First-principles data

Formula & Space group & System & experiment & Theory & Result \\
\hline
YIn₁₁N₁₂ & P3m1 & - & - & r2SCAN+rVV10 & volume 15.5 Å³/atom \\
MgIn₃Sb₃Te & R3m & - & - & r2SCAN+rVV10 & bulk modulus 41 GPa \\
Zr₃TiPt₂N & Fd3̄m & (210) face & - & r2SCAN meta-GGA & surface energy 2.33 J/m2 \\
GaSiAsSe & P-6m2 & - & - & a thermal average over PBEsol's bands (fitted to HSE06's, with spin-orbit coupling) & holes' conductivity mass on HSE06's bands 0.319 mₑ \\
BiNbO₄ & C2/c & - & BiNbO4 (phase not stated): density = 7.297 g/cm³ (from XRD lattice parameters); BiNbO4 (P-1): optical gap = 3.36 eV (at an unstated temperature, by diffuse reflectance, on a polycrystal); BiNbO4 (Pnna): optical gap = 3.08 eV (at an unstated temperature, by diffuse reflectance, on a polycrystal) & HSE06 hybrid DFT & calculated least direct gap 3.87 eV; calculated band gap with spin-orbit coupling 3.47 eV; density 7.74 g/cm³ \\
MgRh3Zn2 & P-3m1 & - & - & DFT (PBEsol) & density 9.47 g/cm³; energy above competing phases -2 meV/atom; states at Fermi level 0.58 per eV per atom \\
YBi & P6̄m2 & - & - & r2SCAN meta-GGA & density 7.57 g/cm³; energy above competing phases 245 meV/atom; states at Fermi level 0.06 per eV per atom \\
Ba₆Cu₃Sn₃SbSe₁₆ & R3c & temperature: 300 & - & Boltzmann equation in PET-MAD, on a structure that the potential relaxed and DFT didn't & mean lattice thermal conductivity at 300 K by the Boltzmann equation in a learned potential 0.63 W/(m K); lattice thermal conductivity in its best direction at 300 K by the Boltzmann equation in a learned potential 0.67 W/(m K); lattice thermal conductivity in its worst direction at 300 K by the Boltzmann equation in a learned potential 0.60 W/(m K); ratio of the best direction's lattice thermal conductivity to the worst's at 300 K by the Boltzmann equation in a learned potential 1.12; mean lattice thermal conductivity with one isotope of each element at 300 K by the Boltzmann equation in a learned potential 0.63 W/(m K); mean width of the phonons, as a share of their frequency, at 300 K by the Boltzmann equation in a learned potential 4.02 % \\
BaCaSbI & R3m & - & - & rev-vdW-DF2 & energy of formation -1.37 eV/atom \\
LiGa₂TaN₄ & Pc & - & - & r2SCAN meta-GGA & density 6.63 g/cm³; energy above competing phases 100 meV/atom; cohesive energy 5.16 eV/atom \\
In₈(BH₄)I₇ & F4̄3m & - & - & r2SCAN+rVV10 & net moment 0.00 μB/atom \\
Y₂ScN₃ & P3̄m1 & - & - & HSE06 hybrid DFT & calculated band gap 0.99 eV \\
YGeH & Cmcm & spin-orbit: if heavy & - & r2SCAN meta-GGA & resistivity at 300 K of a square wire 8 nm wide in r2SCAN, with any correction for spin-orbit coupling 38.5 μΩ cm \\
antiperovskite Lu₃InN & - & spin-orbit: if heavy & - & the Boltzmann equation for a metal (on r2SCAN's electron-phonon coupling, with PBEsol's spin-orbit correction) & phonon-limited resistivity at 300 K in r2SCAN, with any correction for spin-orbit coupling 23.46 μΩ cm; phonon-limited resistivity at 300 K along the best direction in r2SCAN, with any correction for spin-orbit coupling 23.46 μΩ cm; ratio of the highest to the lowest resistivity by direction in r2SCAN, with any correction for spin-orbit coupling 1.00; mean free path of electrons at 300 K in r2SCAN, with any correction for spin-orbit coupling 9.6 nm; Drude lifetime of the electrons at 300 K 18.6 fs; resistivity at 300 K of a square wire 8 nm wide in r2SCAN, with any correction for spin-orbit coupling 53.4 μΩ cm \\
CsZn2P2 & I4/mmm & (001) surface & - & r2SCAN meta-GGA & surface energy 0.31 J/m2 \\
CaO₂ & Immm & - & - & r2SCAN meta-GGA & bulk modulus 102 GPa \\